First-principles data

r2SCAN meta-GGA gives Sr2Ag2NiO2Se2 in I4/mmm a volume per atom of 18 Å^3/atom.
r2SCAN+D3(BJ) gives TiVPtSe6 in Cm a volume per atom of 21 Å^3/atom.
r2SCAN meta-GGA gives K$_{6}$O$_{2}$ClBr in No. 65 a lattice parameter along the a axis of 10.21 angstrom, a lattice constant b of 10.24 angstrom, a lattice constant c of 5.243 angstrom, a ρ of 2.313 g/cm³ and a mean nearest-neighbour (NN) spacing of 2.752 angstrom.
MACE-MPA-0 (machine-learned potential) predicts that L12 Fe$_{3}$Ga (+1.5% strain along the [111] axis, no transverse cell relaxation) has a total energy per atom referenced to zero strain of 2.219 meV per atom and a uniaxial stress σ (positive in tension) of 3.797 GPa.
rev-vdW-DF2 predicts that tungsten diselenide in No. 187 ((0001) plane strained biaxially by -1.5%) has a volume per atom of 21 Å^3/atom. Measurements on unstrained WSe2 (P63/mmc) find a volume of 20.26 Å³/atom (diffraction).
HSE06 hybrid DFT gives LiLa2AuO2Se2 in P-4m2 a m$_{e}$* of 0.28 m0.
DFT-LDA predicts that GaAlBP$_{3}$ in No. 8 has a formation enthalpy of -0.3 eV/atom.
DFT (PBEsol) gives Cd$_{4}$OTe$_{3}$ in No. 156 a volume per atom of 29 Å^3/atom.
r2SCAN meta-GGA predicts that Ru$_{2}$CoNiAl$_{4}$ in No. 119 has a formation enthalpy of -0.7 eV/atom.
DFT (PBEsol) predicts that Mn$_{5}$Al in No. 65 has a bulk modulus of 213 GPa.
DFT (PBEsol) predicts that InSn2Sb3 in Cmcm has a volume per atom of 28 Å^3/atom.
rVV10 predicts that CoRu$_{2}$Sb in No. 225 ((111)-plane biaxial strain: +3%, cell clamped out of plane) has a mean density of states in a window of roughly ±0.2 eV centred on E$_{F}$ of 1.117 states/eV per atom, a mean Fermi speed of 2.063 10⁵ m/s, an electron spin polarization in an energy window around E$_{F}$ of -28.96 %, a maximum local spin moment of 1.861 μ_B, a magnetocrystalline anisotropy per atom (positive favours an easy axis over an easy plane) of -0.040 meV per atom and an E$_{MCA}$/V (easy axis positive) of -0.400 MJ/m³.
rev-vdW-DF2 predicts that β-As2Te3 in R-3m (+1.6% uniaxial strain along [0001]) (remark: doubtful: the gap is so narrow that the bands may be crossed or inverted) has a calculated minimum vertical band gap of 0.135 eV. Experiment gives unstrained As2Te3 (monoclinic, C2/m) a band gap of 1.0 eV (0 K).
r2SCAN+SOC predicts that C40 TiSi2 in P6222 has a mean density of states in a window of roughly ±0.2 eV centred on E$_{F}$ of 0.368 states/eV per atom.
Stillinger-Weber (force field) predicts that HgZn6Te7 in I-4m2 has a lowest optical-branch frequency at the BZ center (negative for an imaginary mode) of 27.51 cm^-1.
PET-MAD-S 1.6 (machine-learned potential) predicts that In$_{2}$AlAsN$_{4}$ in No. 6 (remark: without LO-TO splitting) has a highest phonon wavenumber at q = 0 (without LO–TO splitting) of 765 cm^-1.
HSE06+D3(BJ) gives SnSSe in No. 46 (Ima2-type order, 71% pairs of dissimilar atoms) a calculated E$_{gap}$ of 2.7 eV. In experiments on SnSSe (alloy, P-3m1), the band gap is 1.59 eV (nanostructure, diffuse reflectance).
DFT-LDA gives PdNiCuSn in Pmmm (+1.2% shear strain between [001] and [010]) a mean density of states in a window of roughly ±0.2 eV centred on E$_{F}$ of 0.420 states/eV per atom, a mean Fermi speed of 5.989 10⁵ m/s, a total energy per atom referenced to zero strain of 0.383 meV per atom and a shear stress τ of 0.783 GPa.
SOGGA gives Zr$_{4}$Ni$_{4}$LiAg in No. 128 a mean density of states in a window of roughly ±0.4 eV centred on E$_{F}$ of 0.808 states/eV per atom and an energy difference ΔE with respect to the P4/m ordered configuration of 1.579 meV per atom.
DFT (PBEsol) predicts that SnCN$_{2}$ in No. 194 has a mean density of states in a window of roughly ±0.2 eV centred on E$_{F}$ of 0.059 states/eV per atom.
DFT (PBEsol) gives Er$_{6}$In$_{2}$N in No. 225 (same cell size and shape as La$_{6}$In$_{2}$N) a net magnetization of 1.7 μ_B/atom.
PET-OMat-S (machine-learned potential) predicts that YSc2Pd3 in P4/mmm (remark: without LO-TO splitting) has a highest phonon wavenumber at q = 0 (without LO–TO splitting) of 231 cm^-1.
HSE06 hybrid DFT gives NbIrAgAl in No. 131 a calculated E$_{gap}$ of 0.0 eV.
r2SCAN+rVV10 gives PdTeO$_{3}$ in No. 11 ((001) plane strained biaxially by -1%) a calculated minimum vertical band gap of 0.951 eV.